Computed values

Calculations on wurtzite BP (P63mc) with GFN1-xTB (tight binding) yield a compression modulus of 163 GPa. Experimentally, BP (F-43m) has a bulk modulus of 172 GPa.

With GGA-PBEsol, we obtain for ordered Ta0.5Nb0.5P (P-6m2) a compression modulus of 193 GPa.

Calculations on Fe3Bi3S8 (R-3m) with MACE-MPA-0 (machine-learned potential) yield a compression modulus of 52 GPa.

Calculations on Mg2PBr (R3m) (constrained to the Mg2AsBr lattice) with DFT-LDA yield a compression modulus of 27 GPa.

Calculations on WRuIr2O8 (Cmmm) with GGA-PBE yield a compression modulus of 260 GPa.

With PET-OMAD-S (machine-learned potential), we obtain for Cd3SSeTe (P3m1) a compression modulus of 49 GPa.

With GGA-PBEsol, we obtain for β-HgS (F-43m) (on the lattice of CdS) a compression modulus of 69 GPa. In the lab, unstrained HgS (cinnabar, P3121) shows a bulk modulus of 19.4 GPa (powder, compressibility data).

Calculations on ordered Ti0.8Zr0.2N (Immm) with PET-MAD-S 1.6 (machine-learned potential) yield a compression modulus of 244 GPa.

With SevenNet-0+D3(BJ) (machine-learned potential), we obtain for AlSc4YN6 (Cm) a compression modulus of 211 GPa.

Calculations on L12 Pt3Pb (Pm-3m) (on the lattice of Pt3Sn) with GGA-PBEsol yield a compression modulus of 263 GPa.

With MACE-MPA-0 (machine-learned potential), we obtain for ScInO3 (R-3c) a compression modulus of 137 GPa.

With GGA-PBEsol, we obtain for Hg3SSe2 (I-4m2) a compression modulus of 54 GPa.

With MACE-MPA-0 (machine-learned potential), we obtain for Sn2Ni3Ag3 (P-6m2) a compression modulus of 100 GPa.

With PET-OMAD-S (machine-learned potential), we obtain for LiGeSi (R3m) a compression modulus of 34 GPa.

Calculations on ordered PbGe0.5Sn0.5 (P3m1) with PET-OMat-S (machine-learned potential) yield a compression modulus of 30 GPa.

Calculations on Al2CuRh (P4/mmm) with MACE-MPA-0 (machine-learned potential) yield a compression modulus of 151 GPa.

With GGA-PBE, we obtain for ZrSiC2 (P6_3mc) a compression modulus of 157 GPa.

With GGA-PBE, we obtain for ordered Hf0.5Zr0.5C (P4/mmm) a compression modulus of 231 GPa.

With PET-OMat-S (machine-learned potential), we obtain for Ti4BNS2 (P-3m1) a compression modulus of 162 GPa.

Calculations on Mo3SiC4 (P-43m) with PET-OMat-S (machine-learned potential) yield a compression modulus of 217 GPa.

With DFT-LDA, we obtain for Mn (Fm-3m) a compression modulus of 347 GPa. As measured, Mn (I-43m) has a bulk modulus of 131 GPa (powder, X-ray diffraction in a diamond anvil cell to 42 GPa).

Calculations on B3 ZnO with PET-OMat-S (machine-learned potential) yield a compression modulus of 128 GPa. In the lab, ZnO (wurtzite, P63mc) shows a bulk modulus of 142.4 GPa.

With SevenNet-0 (machine-learned potential), we obtain for VNb3O8 (Cmmm) (remark: not the ground state) a compression modulus of 185 GPa.

With PET-OMAD-S (machine-learned potential), we obtain for ordered Cd0.75Mg0.25Te0.5Se0.5 (Pm) a compression modulus of 43 GPa.

Calculations on ordered Cs0.75Rb0.25F (Cmmm) with PET-MAD-S 1.6 (machine-learned potential) yield a compression modulus of 25 GPa.

Calculations on ordered CdSe0.2Te0.8 (I-4) with PET-OMat-S+D3(BJ) (machine-learned potential) yield a compression modulus of 42 GPa.

Calculations on RuCoIr (P3m1) with MACE-MPA-0 (machine-learned potential) (remark: not the ground state) yield a compression modulus of 287 GPa.

With r²SCAN, we obtain for Ga3As2Sb (I-4m2) (constrained to the Al3As2Sb lattice) a compression modulus of 62 GPa.

With AM05, we obtain for Cu2CaS2 (I4/mmm) a compression modulus of 83 GPa.

Calculations on TiMgGeO5 (Amm2) with rigid-ion Morse (force field) yield a compression modulus of 171 GPa.

With PET-OMAD-S (machine-learned potential), we obtain for W2Hf2CaS6 (P4/mmm) a compression modulus of 99 GPa.

Calculations on VScSi2 (Pmn2_1) with PET-OMat-S (machine-learned potential) yield a compression modulus of 129 GPa.